Calculated properties

1. TiPtS2Se2 (space group P-3m1): rev-vdW-DF2 (remark: without LO-TO splitting) highest zone-center phonon frequency 336 cm⁻¹
2. HfTiCu (space group P4/mmm, No. 123): PET-OMat-S (machine-learned potential) (remark: without LO-TO splitting) highest zone-center phonon frequency 252 cm⁻¹
3. Ru2Cu (space group P-6m2, No. 187), cell parameters taken from Ru2Rh: PBEsol (remark: without LO-TO splitting) highest zone-center phonon frequency 273 cm⁻¹
4. VTaGe4 (space group C2/m, No. 12): HSE06 (remark: without LO-TO splitting) highest zone-center phonon frequency 263 cm⁻¹
5. Sr2HfTe4 (space group Pbam): r2SCAN (remark: without LO-TO splitting) highest zone-center phonon frequency 165 cm⁻¹
6. chalcopyrite ZnGeAs2 (space group I-42d): PET-OMat-S (machine-learned potential) (remark: without LO-TO splitting) highest zone-center phonon frequency 258 cm⁻¹ [experimental value: highest zone-centre phonon = 276 cm⁻¹ (room-temperature micro-Raman)]
7. BaHgSn (space group P-6m2, No. 187): WC (remark: without LO-TO splitting) highest zone-center phonon frequency 157 cm⁻¹
8. Bi4Se2S (space group R-3m, No. 166): GFN1-xTB (tight binding) (remark: without LO-TO splitting) highest zone-center phonon frequency 288 cm⁻¹
9. Li2AlRhO4 (space group P2/m, No. 10): LDA (remark: without LO-TO splitting) highest zone-center phonon frequency 639 cm⁻¹
10. W5Mo4 (space group I4/mmm), at 10 GPa: MACE-MPA-0 (machine-learned potential) (remark: without LO-TO splitting) highest zone-center phonon frequency 265 cm⁻¹
11. Cd2Be3S3Se2 (space group R3m): Hartree-Fock (remark: without LO-TO splitting) highest zone-center phonon frequency 654 cm⁻¹
12. Ba2AgAuO4 (space group C2/m, No. 12): PET-OMAD-S (machine-learned potential) (remark: without LO-TO splitting) highest zone-center phonon frequency 551 cm⁻¹
13. Na2Li2HfO4 (space group C2/m, No. 12): r2SCAN (remark: without LO-TO splitting) highest zone-center phonon frequency 644 cm⁻¹
14. RbBeCl3 (space group Cmc21, No. 36), +1.6% [001] uniaxial strain: r2SCAN (remark: without LO-TO splitting) highest zone-center phonon frequency 629 cm⁻¹
15. In2Ga2As3Sb (space group Amm2, No. 38), cell parameters taken from In2Ga2P3Sb: PET-MAD-S 1.6 (machine-learned potential) (remark: without LO-TO splitting) highest zone-center phonon frequency 262 cm⁻¹
16. HfRh2Zn (space group I4/mmm, No. 139), cell parameters taken from TaRh2Zn: PET-OMat-S (machine-learned potential) (remark: without LO-TO splitting) highest zone-center phonon frequency 197 cm⁻¹